First-principles data

compound & symmetry & case & method & theoretical minimum direct band gap [eV] & measured \\
\hline
trigonal MgZn₂O₃ & P3m1, No. 156 & P3m1-type order, 17% pairs of dissimilar atoms & DFT-HSE06 & 2.927 & MgZn2O3 (alloy, P63mc): band gap = 3.99 eV (film, optical transmission) \\